First-principles data

According to hybrid DFT (HSE06), RuCu3Ni2 (space group P3m1) has a magnetic moment per atom of 0.51 μB per atom.
At the M06-SX level, orthorhombic CrIn$_{2}$SbO$_{8}$ (space group No. 65) shows a magnetic moment per atom of 0.08 μB per atom.
At the DFT (r2SCAN) level, monoclinic intermetallic CrCo$_{2}$ (space group No. 12) (constrained to the CrRh$_{2}$ lattice) shows a magnetic moment per atom of 1.14 μB per atom.
At the sX-LDA level, orthorhombic VClBr$_{3}$ (space group No. 31) (1 GPa) shows a magnetic moment per atom of 0.20 μB per atom.
According to vdW-DF2, tetragonal intermetallic FeRh$_{2}$In (space group No. 123) (6 GPa) has a magnetic moment per atom of 1.06 μB per atom.
According to DFT (LDA), trigonal GeV$_{2}$C$_{2}$Sn (space group No. 156) (remark: doubtful: the cells may be in different spin or electronic states, so their differences needn't come from the stated change) has a magnetic moment per atom of 0.19 μB per atom.
According to r2SCAN+rVV10, monoclinic sodium titanium chromium telluride Na$_{2}$TiCrTe$_{4}$ (space group No. 10) has a magnetic moment per atom of 0.50 μB per atom.
At the OFR2 level, orthorhombic intermetallic MgMnPt$_{2}$ (space group No. 47) (uniaxially strained by +2.25% along [110]) shows a magnetic moment per atom of 0.00 μB per atom.
According to DFT-PBEsol, cubic intermetallic Mn$_{2}$CoGa (space group No. 216) (biaxially strained by +3.6% in the (001) plane) (remark: doubtful) has a magnetic moment per atom of 0.50 μB per atom. Experiment gives unstrained Mn2CoGa (F-43m) a saturation moment per atom of 0.495 μB (polycrystal, 5 K, SQUID).
According to DFT (LDA), SrFeIrSe6 (space group P312) has a magnetic moment per atom of 0.05 μB per atom.
At the HISS level, trigonal intermetallic HfFe$_{2}$Pd$_{9}$ (space group No. 164) (remark: not the ground state) shows a magnetic moment per atom of 0.73 μB per atom.
According to optB88-vdW, Y2MoNbSi2 (space group P-4m2) has a magnetic moment per atom of 0.00 μB per atom.
At the PBEsol+SOC level, orthorhombic intermetallic NbCo$_{2}$ (space group No. 71) shows a magnetic moment per atom of 0.50 μB per atom.
At the MS0 level, orthorhombic intermetallic Co$_{4}$Ni (space group No. 71) (biaxially strained by +2.4% in the (100) plane) shows a magnetic moment per atom of 1.57 μB per atom.
At the DFT-PBEsol level, monoclinic intermetallic FeIr$_{3}$Rh (space group No. 8) (remark: not the ground state) shows a magnetic moment per atom of 0.53 μB per atom.
At the PBEsol+SOC level, tetragonal manganese gallium nitride Mn$_{3}$GaN (space group No. 123) (remark: not the ground state) shows a magnetic moment per atom of 0.00 μB per atom.